DFT results

r2SCAN+D3(BJ) run on CS14 [R-3m], pressurized to 0.5 GPa finished: volume = 24.6 Å³ per atom; vs experimental value: CS14 (R-3m) at ambient pressure: volume 25.30 Å³/atom (diffraction)
DFT-PBEsol run on Co2Se3 [P21/m] finished: volume = 16.2 Å³ per atom